## rock-salt MnO
DFT (PBE) results
volume: 10.9 Å³/atom
experiment: volume 10.98 Å³/atom (diffraction)

## β-FeSO$_{4}$
DFT (PBEsol) results
volume: 11.7 Å³/atom
experiment: volume 11.81 Å³/atom (293 K, diffraction)

## Cu2NiSn [Fm-3m]
hybrid DFT (HSE06) results
volume: 13.7 Å³/atom
experiment: volume 13.26 Å³/atom (diffraction)

## farringtonite Mg$_{3}$(PO$_{4}$)$_{2}$
HSEsol results
volume: 12.0 Å³/atom
experiment: volume 12.24 Å³/atom (296 K, diffraction)

## Ba1 Cu1 O5 Sm2 [Pnma, #62]
r²SCAN+U results
volume: 14.4 Å³/atom
experiment: volume 14.42 Å³/atom (diffraction)

## Cd1 Mo1 O6 Te1 [P-42$_{1}$m, #113]
revPBE results
remark: it relaxed far from the starting structure
volume: 17.6 Å³/atom
experiment: volume 14.05 Å³/atom (diffraction)

## tetragonal BiOI
vdW-DF3-opt2 results
volume: 24.6 Å³/atom
experiment: volume 24.34 Å³/atom (295 K, diffraction)

## orthorhombic GeSe
optB86b-vdW results
volume: 23.3 Å³/atom
experiment: volume 22.57 Å³/atom (diffraction)

## calcite-type VBO$_{3}$
DFT (r2SCAN) results
volume: 8.9 Å³/atom
experiment: volume 8.64 Å³/atom (diffraction)

## Eu1 O4 V1 [I4$_{1}$/amd, #141]
r²SCAN+D3 results
volume: 13.8 Å³/atom

## Magnéli phase Ti$_{4}$O$_{7}$
hybrid DFT (HSE06) results
volume: 10.7 Å³/atom
experiment: volume 10.57 Å³/atom (diffraction)

## orthorhombic CaCl2 [Pnnm]
hybrid DFT (HSE06) results
volume: 28.9 Å³/atom
experiment: volume 28.09 Å³/atom (diffraction)

## haydeeite (Cu$_{3}$Mg(OH)$_{6}$Cl$_{2}$)
DFT (r2SCAN) results
volume: 10.7 Å³/atom
experiment: volume 10.88 Å³/atom (293 K, diffraction)

## Ag1 Bi1 P2 Se6 [R-3, #148]
r²SCAN+D3 results
volume: 25.6 Å³/atom
experiment: volume 25.30 Å³/atom (293 K, diffraction)

## defect chalcopyrite ZnGa$_{2}$S$_{4}$ [I-4, #82]
vdW-DF-cx results
volume: 20.5 Å³/atom

## ottemannite Sn2S3 [Pnma]
HSEsol results
volume: 23.3 Å³/atom
experiment: volume 23.28 Å³/atom (diffraction)